When the Pd-Cu compound Pd<sub>7</sub>Cu<sub>2</sub> in C2/m, No. 12 is calculated with r2SCAN, the average DOS within approximately ±0.2 eV of the Fermi level is 1.220 states/eV per atom.

We ran r2SCAN on Cs2InBiI6 in R3 (remark: doubtful) and found that its formation energy from the elements is -1.21 eV/atom.

We ran HSEsol on an isolated sheet of SnSiS<sub>2</sub>Se<sub>2</sub> and found that its ionization energy is 6.64 eV.

When wolframite-type MnMoO4 in P2/c (-2.25% biaxial strain in the (001) plane, other dimensions held) is calculated with MACE-MPA-0 (machine-learned potential), the strain energy is 11.28 meV per atom and the avg. in-plane stress (+ = tension) is -7.043 GPa.

When MgGeN2 in R-3m (-0.5% uniaxial strain along [1-100]) is calculated with DD-r²SCANH, the computed min. direct gap is 4.954 eV. As measured, MgGeN2 (Pna21) has a band gap of 4.28 eV (film, optical transmittance).

We ran rev-vdW-DF2 on Ta<sub>2</sub>WSnS<sub>8</sub> (tantalum tungsten tin sulfide) in Cm, No. 8 and found that its computed bandgap energy is 0.00 eV.

When the Mn-Cr-Ir compound MnCrIr<sub>2</sub> in P2/m, No. 10 is calculated with LDA (VWN), the average DOS within approximately ±0.2 eV of the Fermi level is 0.823 states/eV per atom.

When BaPt<sub>2</sub>P (barium platinum phosphide) in I4<sub>1</sub>/amd, No. 141 is calculated with r2SCAN, the cell parameter a is 5.249 Å, the unit cell dimension c is 15.19 Å, the ρ<sub>calc</sub> is 8.861 g/cm³, the mean nearest-neighbour distance is 2.605 Å, the smallest first-neighbour distance of barium is 3.495 Å and the distance from Ba to its farthest first-shell neighbor is 3.712 Å.

When BaCu<sub>2</sub>SnGe (barium copper tin germanide) in I4mm, No. 107 ((001) plane strained biaxially by -1.2%) is calculated with mBEEF, the average DOS within approximately ±0.2 eV of the Fermi level is 0.371 states/eV per atom.

When the Zr-Ni-Ga compound Zr<sub>4</sub>NiGa in P4/mcc, No. 124 (at p = 3 GPa) is calculated with r2SCAN, the computed bandgap energy is 0.00 eV.

We ran r2SCAN on K<sub>2</sub>HgSiTe<sub>4</sub> in I-42m, No. 121 (+0.75% axial strain in the [001] direction) (remark: doubtful) and found that its hole effective mass m<sub>h</sub>* harmonically averaged over directions is 0.779 m0.

We ran LDA on the Pd-Fe-Pt compound Pd<sub>3</sub>FePt<sub>4</sub> in P4/mmm, No. 123 and found that its total magnetic moment per atom is 0.42 Bohr magnetons per atom.

We ran PBEsol on CaRhFeP2 in I-4m2 (remark: without LO-TO splitting) and found that its highest-frequency Γ mode without LO–TO splitting is 399 1/cm.

We ran HSE06 on the Y-Cu-In compound Y<sub>2</sub>Cu<sub>2</sub>In in P4/mbm, No. 127 (+2.4% uniaxial deformation along [110], cell otherwise fixed) and found that its computed bandgap energy is 0.00 eV.

When Sb<sub>2</sub>Al<sub>3</sub>PAs<sub>4</sub> in Imm2, No. 44 is calculated with PET-OMat-S (machine-learned potential) (remark: without LO-TO splitting), the highest-frequency Γ mode without LO–TO splitting is 370 1/cm.

When 1T-palladium ditelluride ((10-10) plane strained biaxially by +1.5%) is calculated with PBEsol, the average DOS within approximately ±0.2 eV of the Fermi level is 0.507 states/eV per atom, the average electron speed at the Fermi level is 6.316 10⁵ m/s, the strain energy is 2.854 meV per atom and the avg. in-plane stress (+ = tension) is 1.374 GPa.